* full-Heusler AlCo₂Mn: PBEsol lattice constant a 5.624 Å, density 7.461 g/cm³, mean distance to the nearest neighbour 2.435 Å, shortest distance from Al to its first shell of neighbours 2.435 Å, longest distance from Al to its first shell of neighbours 2.435 Å; vs experiment: a = 5.756 Å (L2_1)
* NbW8 (I4/mmm): r2SCAN lattice constant a 9.557 Å, lattice constant c 3.183 Å, density 17.86 g/cm³, mean distance to the nearest neighbour 2.739 Å, shortest distance from W to its first shell of neighbours 2.718 Å, longest distance from W to its first shell of neighbours 2.778 Å
* KBa2BiO5 (Immm), -1.5% biaxial strain in the (010) plane: HSE06 lattice constant a 4.207 Å, lattice constant b 6.561 Å, lattice constant c 11.96 Å, density 6.065 g/cm³, mean distance to the nearest neighbour 2.316 Å, shortest distance from Bi to its first shell of neighbours 2.089 Å
* AgAlGeS4 (I-4), +2% uniaxial strain along [001]: PBEsol lattice constant a 5.542 Å, lattice constant c 10.01 Å, density 3.627 g/cm³, mean distance to the nearest neighbour 2.283 Å, shortest distance from S to its first shell of neighbours 2.243 Å, longest distance from S to its first shell of neighbours 2.490 Å
* GaCu₂AuS₄ (I4̄2m), biaxial ε_∥ = -2%, (001) plane: r2SCAN lattice constant a 5.291 Å, lattice constant c 10.80 Å, density 5.735 g/cm³, mean distance to the nearest neighbour 2.285 Å, shortest distance from Ga to its first shell of neighbours 2.286 Å, longest distance from Ga to its first shell of neighbours 2.286 Å
* InGaPSb (R3m), -3% uniaxial strain along [11-20]: r2SCAN lattice constant a 4.250 Å, lattice constant c 42.39 Å, density 5.182 g/cm³, mean distance to the nearest neighbour 2.546 Å, shortest distance from Sb to its first shell of neighbours 2.651 Å, longest distance from Sb to its first shell of neighbours 2.782 Å
* AuFeY₂ (P4/mmm): PBEsol lattice constant a 3.406 Å, lattice constant c 6.989 Å, density 8.819 g/cm³, mean distance to the nearest neighbour 2.938 Å, shortest distance from Au to its first shell of neighbours 3.057 Å, longest distance from Au to its first shell of neighbours 3.494 Å
* Ba5YN6 (C2/m): PBEsol (remark: doubtful) lattice constant a 6.747 Å, lattice constant b 11.41 Å, lattice constant c 6.769 Å, β of the conventional cell 112.1 °
* Ta2Sn2S7Se (P3m1), at 1 GPa: r2SCAN+D3(BJ) lattice constant a 3.518 Å, lattice constant c 23.43 Å, density 5.968 g/cm³, mean distance to the nearest neighbour 2.518 Å, shortest distance from Ta to its first shell of neighbours 2.482 Å, longest distance from Ta to its first shell of neighbours 2.602 Å
* CaCsSbCl₆ (P312), biaxial ε_∥ = +1%, (0001) plane: HSE06 lattice constant a 7.179 Å, lattice constant c 7.557 Å, density 2.498 g/cm³, mean distance to the nearest neighbour 2.772 Å, shortest distance from Sb to its first shell of neighbours 2.664 Å, longest distance from Sb to its first shell of neighbours 2.664 Å
* CsBH2F2 (Imm2): HSE06 lattice constant a 5.000 Å, lattice constant b 5.714 Å, lattice constant c 7.581 Å, density 2.818 g/cm³, mean distance to the nearest neighbour 1.614 Å
* Al₂Cu₆CoRu₃ (Cm): r2SCAN lattice constant a 13.43 Å, lattice constant b 4.034 Å, lattice constant c 6.164 Å, density 8.890 g/cm³, mean distance to the nearest neighbour 2.478 Å, β of the conventional cell 116.9 °
* ZnFeSr₂O₆ (Fm3̄m), under 6 GPa: r2SCAN lattice constant a 7.654 Å, density 5.813 g/cm³, mean distance to the nearest neighbour 2.024 Å, shortest distance from Zn to its first shell of neighbours 1.994 Å, longest distance from Zn to its first shell of neighbours 1.994 Å, change in volume -3.749 %
* Pd₁₀SeS₇ (P1), under uniaxial strain of +1% in the [010] direction: r2SCAN lattice constant a 4.437 Å, lattice constant b 6.558 Å, lattice constant c 10.83 Å, density 7.376 g/cm³, mean distance to the nearest neighbour 2.350 Å, shortest distance from Pd to its first shell of neighbours 2.321 Å
* Zr5VC6 (C2/m), -0.75% biaxial strain in the (001) plane: r2SCAN lattice constant a 5.625 Å, lattice constant b 9.746 Å, lattice constant c 5.683 Å, density 6.541 g/cm³, mean distance to the nearest neighbour 2.260 Å, shortest distance from Zr to its first shell of neighbours 2.300 Å
* GaCoFeRu (F4̄3m): PBEsol lattice constant a 5.798 Å, density 9.732 g/cm³, mean distance to the nearest neighbour 2.511 Å
* orthorhombic potassium aluminate, biaxial ε_∥ = -1.6%, (001) plane: r2SCAN lattice constant a 5.332 Å, lattice constant b 10.71 Å, lattice constant c 15.69 Å, density 2.908 g/cm³, mean distance to the nearest neighbour 1.994 Å, shortest distance from O to its first shell of neighbours 1.752 Å; vs experiment: KAlO2 (Pbca): a = 5.439, b = 10.924, c = 15.456 Å (300 K, diffraction, on the paper's own axes)
* Ag₂BaSiSe₂Te₂ (Fmm2): HSE06 lattice constant a 10.16 Å, lattice constant b 10.71 Å, lattice constant c 8.654 Å, density 5.604 g/cm³, mean distance to the nearest neighbour 2.606 Å, shortest distance from Si to its first shell of neighbours 2.263 Å
* Mg₂Ge₂Se₃Te₃ (Cm), biaxial ε_∥ = -1%, (001) plane: r2SCAN+rVV10 lattice constant a 16.98 Å, lattice constant b 4.030 Å, lattice constant c 7.819 Å, density 5.064 g/cm³, mean distance to the nearest neighbour 2.629 Å, shortest distance from Se to its first shell of neighbours 2.535 Å
* W₂Sr₂N₅ (C2/m): PBEsol lattice constant a 11.81 Å, lattice constant b 3.867 Å, lattice constant c 6.172 Å, density 7.344 g/cm³, mean distance to the nearest neighbour 2.017 Å, β of the conventional cell 100.6 °
* Zr₂SiGe (Fm3̄m), under 12 GPa: r2SCAN lattice constant a 6.492 Å, density 6.873 g/cm³, mean distance to the nearest neighbour 2.811 Å, mean distance from the Zr site to its 8 nearest neighbours 2.811 Å
* indium(III) oxide (C2/m), under 2 GPa: r2SCAN lattice constant a 13.63 Å, lattice constant b 3.299 Å, lattice constant c 8.288 Å, density 7.569 g/cm³, mean distance to the nearest neighbour 2.133 Å, shortest distance from In to its first shell of neighbours 2.077 Å; vs experiment: In2O3 (bcc, Ia-3) at ambient pressure: density = 7.18 g/cm³
* F (R-3m), at 4 GPa: HSE06+D3 (remark: doubtful: two programs disagree under rVV10) lattice constant a 2.860 Å, lattice constant c 10.24 Å, density 2.610 g/cm³, mean distance to the nearest neighbour 1.386 Å, shortest distance from F to its first shell of neighbours 1.386 Å, longest distance from F to its first shell of neighbours 1.386 Å; vs experiment: F2 (solid) at ambient pressure: density = 1.9 g/cm³
* Ta2TiNb12 (I4/m): r2SCAN lattice constant a 7.371 Å, lattice constant c 9.908 Å, density 9.408 g/cm³, mean distance to the nearest neighbour 2.826 Å, shortest distance from Ta to its first shell of neighbours 2.870 Å, longest distance from Ta to its first shell of neighbours 2.887 Å